compound  space group  method  calculated direct band gap [eV]  measured
SrNb2O6  C2/m  LDA  3.533  SrNb2O6 (P21/c): band gap 4.18 eV (powder, UV-vis diffuse reflectance absorption edge)